According to DFT-PBEsol, the (100) surface of Cs2AgBiCl6 (I4/m) (3.8 Å film) has a mean distance to the closest neighbouring atom of 2.670 angstrom, a slab thickness d between the centres of the outermost atoms of 2.606 angstrom and a closest atom–atom distance of 2.366 angstrom.
At the r²SCAN+rVV10 level, the (1 1 0) surface plane of manganese nickel nitride (MnNiN2) (I-42d, No. 122) (4.5-Å-thick slab) shows a calculated VBM–CBM gap of 0.00 eV.
At the MS1 level, a (0001)-oriented intermetallic Sc4HfAl2 surface (R-3m, No. 166) (7.3-Å-thick slab) shows a WF of 2.81 eV.
According to hybrid DFT (HSE06), a Ge-for-Te substitution (GeTe) in chalcopyrite copper aluminium ditelluride (6.25% Ge doping) (remark: doubtful: this method may have relaxed the cell to another structure than the given one) has a calculated widest band gap in the vicinity of the Fermi level of 1.095 eV and a calculated E_gap (HOMO-LUMO) of 0.826 eV. In the lab, undoped CuAlTe2 (I-42d) shows a band gap of 2.18 eV (single crystal, 80 K, absorption edge from transmission and reflection).
At the hybrid DFT (HSE06) level, CdO (R3m) shows a calculated widest band gap in the vicinity of the Fermi level of 1.065 eV and a calculated E_gap (HOMO-LUMO) of 1.065 eV. Experiment gives CdO (rock-salt, Fm-3m) a band gap of 0.8 eV (298 K, indirect).
At the DFT-PBEsol level, a Pb-for-Ir substitution (PbIr) in rutile iridium(IV) oxide (1 in every 8 substituted) shows an energy of substitution of 0.91 eV.
According to DFT (r2SCAN), a neutral He interstitial in SrAs (P-6m2) (32-atom cell, As-rich) has an energy of formation of 0.39 eV.
At the rVV10 level, skutterudite YRu4P12 shows an average DOS within approximately ±0.4 eV of the Fermi level of 0.203 states/eV per atom.
According to DFT-PBEsol, intermetallic Ti3IrCo2 (P-3m1, No. 164) has an E_f of -0.57 eV/atom.
According to PET-MAD-S 1.6 (machine-learned potential), a neutral Al-on-Ag antisite (AlAg) (next to 12 Ag) in intermetallic Ag7Al (C2/m, No. 12) (32-atom supercell, Ag-rich conditions) has an energy of formation of 0.03 eV.
According to hybrid DFT (HSE06), TmCo2B2C (I4/mmm, No. 139) has a net magnetic moment μ of 0.55 μ_B/atom. In the lab, TmCo2B2C (phase not stated) shows a saturation moment per atom of 0.75 μB (0.65 K, at 15 T).
According to PET-OMat-S (machine-learned potential), a neutral missing In atom (VIn) (site 1 of 2) in nickel indium tin antimonide (Ni6In2SnSb) (Pmm2, No. 25) (30-atom simulation cell, with respect to the elemental phases) has an energy of formation of 2.75 eV.
At the HSE06+D3(BJ) level, a neutral Se-on-Te antisite (SeTe) (next to 1 Hf and 2 Ta) in HfTaSe2Te2 (P-1, No. 2) (24-atom simulation cell, with respect to the elemental phases) (remark: doubtful: it includes the strain energy of another functional's geometry) shows an energy of formation of -0.62 eV.
At the r²SCAN+D3(BJ) level, Cd substituting for Mg in MgTe (R-3m) (1 in 14) shows a unit-cell parameter a of 4.622 angstrom, a lattice parameter c of 21.31 angstrom, an average distance from the impurity site to the 4 nearest atoms of 2.857 angstrom and a per-atom volume change ΔV/V_0 of -0.065 %.
At the DFT (r2SCAN) level, the (1 0 0) surface plane of lanthanum gold oxide (LaAuO3) (P21/m, No. 11) (7.6-Å-thick slab) shows an electron affinity χ of 2.39 eV.
At the HSE06+D3 level, a sheet of CaSb2F12 (P-1) (2 layers) shows a mean distance to the closest neighbouring atom of 1.920 angstrom, a thickness d from the bottommost to the topmost atom of 16.25 angstrom and an average spacing between neighboring layers of 8.661 angstrom.
According to r²SCAN+rVV10, the (100) surface of V8N (P42/mnm) (8.6 Å film) has a γ_surf of 3.20 J m-2.
At the hybrid DFT (HSE06) level, a Zn-for-Co substitution (ZnCo) in cobalt silicide (CoSi4) (I4/mmm, No. 139) (1 in every 5 substituted) shows an energy of substitution of 4.08 eV.
At the OFR2 level, a (1 1 1)-oriented intermetallic PdZn3 surface (Pm-3m, No. 221) (4.4-Å-thick slab) shows a WF of 4.42 eV.
According to PET-OMat-S (machine-learned potential), intermetallic NbIrIn (P-62m, No. 189) (remark: without LO-TO splitting) has a top zone-centre optical mode of 216 cm^-1.
At the DFT (r2SCAN) level, a (100) film of SrMgAg (about 8 Å thick (on the ordered crystal's own axes), with Au for the outermost Ag) shows a WF of 3.42 eV.
According to r²SCAN-L, Ga substituting for B in Cr2B (I4/mcm) (1 in 8) has an average DOS within approximately ±0.4 eV of the Fermi level of 0.878 states/eV per atom.
At the DFT (r2SCAN) level, ScZr2Zn5 (I4/mmm) shows a volume of 17.0 Å3/atom.
According to HLE16, the (100) surface of Cu2Ge3O8 (C2/m) (9.6 Å film) (remark: not the ground state) has a net magnetic moment μ of 0.15 μ_B/atom.